| crystal | space group | case | theory | remark | result | expt. |
|---|---|---|---|---|---|---|
| Ni3AgAs3 | Pm | - | r2SCAN+rVV10 | - | D_calc 8.27 g/cc; energy relative to competing phases 44 meV/atom; E_coh per atom 4.10 eV atom⁻¹; electronic DOS g(EF) 0.43 per eV per atom | - |
| Cr2CoGa | Pmma | - | r2SCAN meta-GGA | - | mean atomic volume 12.5 A^3/atom | - |
| FePd2Ge3 | Pnma | - | GGA-PBEsol | - | K0 149 GPa | - |
| Mo4O5 | I41/amd | (211) surface | r2SCAN meta-GGA | - | specific surface energy 1.63 J/m^2 | - |
| CoSbF6 | P-3 | - | r2SCAN+U+rVV10 | - | calculated smallest direct band-gap energy Eg,dir 3.29 eV | - |
| NaLiRuNbO6 | Pc | - | r2SCAN meta-GGA | - | D_calc 4.91 g/cc; energy relative to competing phases 50 meV/atom; E_coh per atom 5.30 eV atom⁻¹ | - |
| V2Mn2C3(10-17) surface | R-3m | - | GGA-PBEsol | - | work function 4.54 eV | - |
| Fe3Co2Ni | P4/mmm | - | r2SCAN meta-GGA | - | D_calc 8.32 g/cc; energy relative to competing phases 55 meV/atom; E_coh per atom 4.81 eV atom⁻¹; electronic DOS g(EF) 0.87 per eV per atom | - |
| Cu5C2S | P1 | no spin | r2SCAN meta-GGA | - | E_f 0.00 eV atom⁻¹ | - |
| FeCoB(210) surface | Fmmm | - | GGA-PBEsol | - | specific surface energy 3.28 J/m^2 | - |
| CuMgFeRuO6 | P1 | - | r2SCAN meta-GGA | - | magnetic moment 0.00 μ_B/atom | - |
| zinc thiogallate | R3m | - | r2SCAN meta-GGA | - | D_calc 3.89 g/cc; energy relative to competing phases 152 meV/atom; E_coh per atom 3.45 eV atom⁻¹ | ZnGa2S4 (phase not stated): density = 3.8 g/cm³ (defect chalcopyrite structure uncertain) |
| CoBe | Pm-3m | - | r2SCAN meta-GGA | - | shear modulus 119 GPa; Young's modulus E 299 GPa | - |
| L21 Co2MnAl | - | - | r2SCAN meta-GGA | - | magnetic moment 1.03 μ_B/atom | net moment = 1 μB/atom (at 4.2 K, by magnetometry, on a polycrystal) |
| MgTiNb2 | Ibam | - | r2SCAN meta-GGA | - | mean atomic volume 18.9 A^3/atom | - |
| LuIrO4 | Pnnm | - | r2SCAN meta-GGA | - | magnetic moment 0.00 μ_B/atom | - |
| Co3Pt | P4/mmm | - | r2SCAN meta-GGA | - | calculated band gap 0.00 eV | - |
| BiInO2 | P63/mmc | - | r2SCAN+rVV10 | - | calculated band gap 0.00 eV | - |
| V3Fe5Zn2 | P4/nmm | - | r2SCAN meta-GGA | the magnetic order is undecided | magnetic moment 0.00 μ_B/atom | - |
| TiFeIrSi(110) surface | F-43m | - | r2SCAN meta-GGA | - | work function 4.49 eV | - |
| Sc2WN4 | Pnma | - | the learned potential PET-MAD, at its own relaxed structure and not DFT's | - | MLIP-relaxed volume 13.09 A^3/atom; MLFF-predicted E_form after MLFF relaxation -1.465 eV atom⁻¹; ML-potential decomposition energy (negative if stable, all structures relaxed with the same potential) -29 meV/atom | - |
| Ba4Ru3O12 | R-3m | - | r2SCAN meta-GGA | - | E_f -2.06 eV atom⁻¹ | - |
| V5Ru2Pt3 | P2/m | - | r2SCAN meta-GGA | - | D_calc 12.38 g/cc; energy relative to competing phases 35 meV/atom; E_coh per atom 5.80 eV atom⁻¹; electronic DOS g(EF) 0.51 per eV per atom | - |
| YSn4Ta3O13 | P1 | - | r2SCAN meta-GGA | - | E_f -2.54 eV atom⁻¹ | - |